Computed values

## Gd5Sc3O12 [R-3], site: Gd1
an estimate of Ce³⁺'s light (PBEsol ΔSCF and a learned potential's force constants, scaled to measurement) results
estimated energy of Ce³⁺'s 5d-4f emission: 1.93 eV

## Nb2O3 [C2/c]
r²SCAN results
volume: 11.6 Å³ per atom

## CuBe3AlO5 [R3m]
r²SCAN, harmonic results
lowest optical phonon at Γ (negative if imaginary) by r2SCAN: 117 cm⁻¹
highest phonon at Γ without the LO shift by r2SCAN: 1033 cm⁻¹
lowest phonon among the waves that double the cell (negative if imaginary) by r2SCAN: 55 cm⁻¹
most imaginary phonon (negative, or 0 if there is none) by r2SCAN: 0 cm⁻¹
top of the phonon spectrum by r2SCAN: 1069 cm⁻¹
mean phonon frequency by r2SCAN: 541 cm⁻¹

## Pr3CBr5 [C2/m], neutral Pr vacancy defect, μ_Pr at the Pr-rich limit
r²SCAN+rVV10 results
formation energy: 3.27 eV

## ScCu4Cd [F-43m]
r²SCAN results
volume: 14.2 Å³ per atom

## Cu6P2Se5S3 [Pm]
r²SCAN results
volume: 19.1 Å³ per atom

## Sr13Pd2 [P-1]
r²SCAN+rVV10 results
elongation of the equilibrium shape: 1.11
flatness of the equilibrium shape: 1.02
share of the equilibrium shape on its main form of face: 14 %
mean surface energy of the equilibrium shape: 0.46 J/m²
formation energy of a 5 nm particle: -0.003 eV per atom

## ordered Zr0.5Ti0.5C [R-3m]
LDA results
net magnetic moment: 0.00 μB per atom

## ScZr2B6 [R-3m]
r²SCAN results
net magnetic moment: 0.00 μB per atom

## SiB2S [I-42d]
r²SCAN results
calculated band gap: 1.36 eV

## MoAlGe [F222]
r²SCAN results
volume: 15.0 Å³ per atom

## Al2Te3 [Cc]
HSE06 results
calculated least direct gap: 2.31 eV
density: 4.47 g/cm³
energy above competing phases: 19 meV/atom
experiment: Al2Te3 (hexagonal, P63mc): band gap = 2.3 eV; Al2Te3 (phase not stated): density = 4.5 g/cm³ (300 K)

## Y2PdAu3 [P4mm], (111) facet
LDA results
surface energy: 1.34 J/m²

## CsTa14W20Sb4 [P4/mmm]
r²SCAN results
density: 15.28 g/cm³
energy above competing phases: 93 meV/atom
cohesive energy: 7.29 eV/atom
states at Fermi level: 0.58 per eV per atom

## SbO(PO4) [C2/c]
r²SCAN+rVV10 results
volume: 12.3 Å³ per atom
experiment: volume = 12.35 Å³/atom (diffraction)

## TlPbY15Ni15O56 [C2/m]
r²SCAN+U results
calculated band gap: 0.58 eV

## Zr3Cd2B4 [P-3m1]
r²SCAN+rVV10 results
volume: 14.1 Å³ per atom

## PdIn [Pm-3m]
r²SCAN results
volume: 17.4 Å³ per atom

## Ca2ThF6 [P6_3/mmc]
r²SCAN+rVV10, harmonic results
lowest optical phonon at Γ (negative if imaginary) by r2SCAN: 40 cm⁻¹
highest phonon at Γ without the LO shift by r2SCAN: 493 cm⁻¹
lowest phonon among the waves that double the cell (negative if imaginary) by r2SCAN: 24 cm⁻¹
most imaginary phonon (negative, or 0 if there is none) by r2SCAN: 0 cm⁻¹
top of the phonon spectrum by r2SCAN: 493 cm⁻¹
mean phonon frequency by r2SCAN: 239 cm⁻¹

## PtGeSi [F-43m]
r²SCAN results
volume: 17.1 Å³ per atom

## Ti4WC4N [Cmcm], (101) facet
r²SCAN results
work function: 3.90 eV

## NbMoO4 [P2/c], (010) surface
r²SCAN results
surface energy: 1.43 J/m²

## LiOH·H2O [Pm]
r²SCAN+D4 results
volume: 7.4 Å³ per atom
experiment: LiH3O2 (C2/m): volume = 7.59 Å³/atom (diffraction)

## L12 Fe3Ge
r²SCAN results
bulk modulus: 167 GPa